{"formula": "(11-20)-oriented SnCd4S4Se surface", "sg": "R3m", "case": "7.8-Å-thick slab", "xc": "HSE", "calculated smallest direct gap [eV]": 1.187}
{"formula": "(100)-oriented InKTe2 surface", "sg": "I4/mcm", "case": "12.8-Å-thick slab", "xc": "HSE", "calculated smallest direct gap [eV]": 2.146}
{"formula": "Al5Ga2N7", "sg": "C2/m", "xc": "HSE12s", "calculated smallest direct gap [eV]": 4.873}
{"formula": "(100)-oriented TlNa2PO4 surface", "sg": "I-42m", "case": "8.4-Å-thick slab", "xc": "HISS+SOC", "calculated smallest direct gap [eV]": 3.541}
{"formula": "Rb2ZrCl4Br2", "sg": "I4/m", "case": "(101) surface, 11.9 Å film", "experiment": "bulk Rb2ZrCl4Br2 (alloy, Fm-3m): optical gap 3.78 eV (optical band gap)", "xc": "LDA", "calculated smallest direct gap [eV]": 3.128}
{"formula": "(001)-oriented ordered Cs0.5Li0.5I surface", "sg": "P4/nmm", "case": "10.5-Å-thick slab", "xc": "evGW0@PBEsol", "calculated smallest direct gap [eV]": 6.508}
{"formula": "CdPb2SSe2", "sg": "Imm2", "xc": "r2SCAN+SOC", "calculated smallest direct gap [eV]": 0.892}
{"formula": "SbS2", "sg": "C2/m", "case": "sheet, 4 layers", "xc": "HSEsol", "calculated smallest direct gap [eV]": 1.647}
{"formula": "(110)-oriented CaSiN2 surface", "sg": "I-42d", "case": "3.7-Å-thick slab", "experiment": "bulk CaSiN2 (Pbca): optical gap 4.5 eV (at an unstated temperature, by diffuse reflectance)", "xc": "HSE", "calculated smallest direct gap [eV]": 3.249}
{"formula": "(001)-oriented TaGaO4 surface", "sg": "C2/m", "case": "19.1-Å-thick slab", "xc": "HSE", "calculated smallest direct gap [eV]": 5.527}
{"formula": "Au2CsP", "sg": "Cmcm", "xc": "HSE12s", "calculated smallest direct gap [eV]": 1.633}
{"formula": "InSc2N3", "sg": "C2/c", "xc": "HISS", "calculated smallest direct gap [eV]": 3.161}
{"formula": "Mo3S2Se4", "sg": "Cm", "case": "sheet, 1 layer", "xc": "HSE06+D3(BJ)", "calculated smallest direct gap [eV]": 1.992, "hole mass (harmonic mean over directions) [m_e]": 0.532}
{"formula": "(110)-oriented CdSbO2Cl surface", "sg": "P21/m", "case": "9.9-Å-thick slab", "xc": "HSE", "calculated smallest direct gap [eV]": 3.582}
{"formula": "Ca4MgTe5", "sg": "R-3m", "xc": "GGA-PBEsol", "calculated smallest direct gap [eV]": 2.221}
{"formula": "PdGeS3", "sg": "Cmc21", "case": "sheet, 1 layer", "xc": "HSE", "calculated smallest direct gap [eV]": 2.306}